Calculated properties

## B$_{3}$Ga$_{4}$N$_{6}$P in R3m
PET-OMat-S (machine-learned potential) results
volume: 10.1 Å³ per atom

## C$_{10}$H$_{8}$N$_{2}$ in P2$_{1}$/c, under 1.5 GPa
r2SCAN+D3(BJ) results
volume: 9.1 Å³ per atom
measured: C10H8N2 (P21/c) at ambient pressure: volume = 10.67 Å³/atom (100 K, diffraction)

## GaHSiSr in P3m1, (10$\bar{1}$0) in-plane biaxial strain of +1.2%
HSE06 hybrid DFT results
volume: 19.1 Å³ per atom
measured: unstrained GaHSiSr (P3m1): volume = 19.00 Å³/atom (diffraction)

## B$_{4}$NP$_{2}$Sb in Pmm2
r2SCAN meta-GGA results
volume: 11.6 Å³ per atom

## Mg2STe in P-4m2
DFT (PBEsol) results
volume: 27.5 Å³ per atom

## CuGaCl4 in I-4
PBEsol+U results
volume: 25.1 Å³ per atom
measured: CuGaCl4 (P-42c): volume = 24.90 Å³/atom (288 K, diffraction)

## CO$_{2}$ in Pbcn, under 4 GPa
SevenNet-0+D3(BJ) (machine-learned potential) results
volume: 10.7 Å³ per atom
measured: CO2 (Pa-3) at ambient pressure: volume = 14.82 Å³/atom (150 K, diffraction)

## D022 NbPd$_{3}$, (110) in-plane biaxial strain of +1.5%
r2SCAN meta-GGA results
volume: 15.6 Å³ per atom
measured: unstrained NbPd3 (I4/mmm): volume = 15.01 Å³/atom (diffraction)

## CrLi$_{2}$NaO$_{4}$ in I$\bar{4}$2m, under 7.5 GPa
MACE-MPA-0 (machine-learned potential) results
volume: 10.6 Å³ per atom

## In6GaAlN8 in P3m1
DFT (PBEsol) results
volume: 14.2 Å³ per atom

## AsBa$_{4}$Mg$_{4}$O$_{2}$P$_{3}$ in Amm2, (010) in-plane biaxial strain of -1.5%
DFT (PBEsol) results
volume: 21.5 Å³ per atom

## AsC$_{2}$Ti$_{3}$ in P6$_{3}$/mmc, (10$\bar{1}$0) in-plane biaxial strain of -2%
r2SCAN meta-GGA results
volume: 11.9 Å³ per atom

## HgMg$_{3}$S$_{2}$Se$_{2}$ in R3m
DFT (PBEsol) results
volume: 25.0 Å³ per atom

## PtV2S6 in C2/m, +2% uniaxial strain along [010]
rVV10 results
volume: 18.4 Å³ per atom

## Na3AlF6 in I4/mmm
PET-MAD-S 1.6 (machine-learned potential) results
volume: 14.0 Å³ per atom
measured: Na3AlF6 (P21/c): volume = 11.72 Å³/atom (diffraction)

## Sc3CoAg2 in Cmmm, +2.4% biaxial strain in the (001) plane
DFT (PBEsol) results
volume: 18.1 Å³ per atom

## C16F8I2 in P21/c, at 6 GPa
rVV10 results
volume: 12.2 Å³ per atom
measured: C16F8I2 (P21/c) at ambient pressure: volume = 15.33 Å³/atom (123 K, diffraction)

## Al$_{3}$Co$_{2}$Ni in P3m1
EAM (force field) results
volume: 13.8 Å³ per atom

## Cu$_{4}$MgP$_{2}$ in P4$_{2}$/mnm
MACE-MPA-0 (machine-learned potential) results
volume: 13.8 Å³ per atom

## YNi4Ga2Al in R-3m
HSE06 hybrid DFT results
volume: 14.3 Å³ per atom

## C$_{5}$H$_{5}$F$_{3}$Zr in P2$_{1}$/m, under 1.5 GPa
HSE06+D3 results
volume: 10.6 Å³ per atom

## SrLa2Pd9 in R-3m
r2SCAN meta-GGA results
volume: 19.3 Å³ per atom

## AlGaN$_{7}$Sc$_{5}$ in R3m, (0001) in-plane biaxial strain of -0.5%
DFT (PBEsol) results
volume: 10.5 Å³ per atom

## CoY$_{3}$Zn$_{2}$ in P4/mmm, under 3 GPa
DFT (PBEsol) results
volume: 19.7 Å³ per atom

## C10Br8N2 in P21/c, at 2 GPa
r2SCAN+D3(BJ)-ATM results
volume: 18.4 Å³ per atom

## Cs2SnF6 in Fm-3m
r2SCAN meta-GGA results
volume: 21.2 Å³ per atom

## Ag$_{3}$Au$_{2}$Pd$_{4}$ in C2/m
EAM (force field) results
volume: 15.8 Å³ per atom

## AgAl$_{5}$CuPt in P4mm, uniaxially strained by +1.5% along [001]
r2SCAN meta-GGA results
volume: 15.1 Å³ per atom

## Cu$_{4}$Hf$_{3}$Ta in P4/mmm
MACE-MPA-0 (machine-learned potential) results
volume: 16.3 Å³ per atom

## ZrCr4Co in P4/mmm
r2SCAN+rVV10 results
remark: doubtful: the run may have ended in a false, metastable or unconverged electronic or spin state
volume: 14.4 Å³ per atom

## CoCu3 in Pmmn
r2SCAN meta-GGA results
remark: not the ground state; doubtful: the cell isn't fully relaxed
volume: 11.4 Å³ per atom

## Ag$_{2}$Bi$_{2}$CuFr$_{3}$ in C2/m, C2/m ordering, 67% unlike pairs
PET-MAD-S 1.6 (machine-learned potential) results
volume: 39.2 Å³ per atom